compound, space group, system, measured, method, remark, atomic volume [A^3/atom]
Cd8S3Te5, P3m1, -1% uniaxial strain parallel to [0001], -, PET-OMat-S (machine-learned potential), -, 32.2
hexagonal close-packed Ti, -, -, volume = 17.64 Å³/atom (diffraction), PBE, -, 17.3
In2AlAs3, P-3m1, -, -, PBE, -, 22.1
HfZr2Ti2N5, C2/m, under biaxial strain of +2% in the (001) plane, -, PBE, -, 11.4
IrCo, P63/mmc, under biaxial strain of +2.4% in the (0001) plane, -, PET-OMat-S (machine-learned potential), not the ground state, 13.4
rock-salt ScSb, -, -, volume = 24.87 Å³/atom (diffraction), PBE, -, 25.4
Hg2O, Pn-3m, -, -, r2SCAN, -, 23.3
ZnBi, Pbca, under biaxial strain of +1.5% in the (001) plane, unstrained ZnBi (P63mc): volume = 33.44 Å³/atom (diffraction), LDA, -, 26.0
TiNb2TaC4, P2/m, -, -, MACE-MPA-0 (machine-learned potential), -, 11.0
wurtzite AlSb, -, under biaxial strain of +1% in the (10-10) plane, unstrained AlSb (F-43m): volume = 28.86 Å³/atom (diffraction), PBE, -, 30.7
Janus SnSSe, -, -, -, LDA, -, 23.0
LiCuCl2, R-3m, -, -, SevenNet-0 (machine-learned potential), -, 16.7
GaAlP2, Cm, -2.25% uniaxial strain parallel to [010], -, PBE, -, 20.6
TiBr4, C2/c, under biaxial strain of +2.4% in the (001) plane, unstrained TiBr4 (Pa-3): volume = 35.67 Å³/atom (diffraction), PBE+D3(BJ), -, 30.2
Mg8S7Se, P3m1, -0.5% uniaxial strain parallel to [1-100], -, SevenNet-l3i5 (machine-learned potential), -, 23.5
Sr2CdWS6, I4/m, -, -, PET-OMat-S (machine-learned potential), -, 23.3
Zn2NCl, P-4m2, -, -, MACE-MPA-0 (machine-learned potential), -, 18.0
Ag6NBr3, Fm-3m, -, -, PBEsol, -, 21.3
La2CH2, I-4m2, -, -, r2SCAN, -, 26.2
Ca2Mn5Co12, R-3m, -, -, PBE, -, 12.7
HfZrVGeO8, I-4, -, -, PBEsol, -, 10.3
PdAuAgBi, R-3m, -, -, PBEsol, -, 18.7
TiSi2TaC4, P3m1, -, -, PET-OMAD-S (machine-learned potential), -, 11.9
Ga2AlP3, P63mc, -, -, GFN1-xTB (tight binding), -, 22.1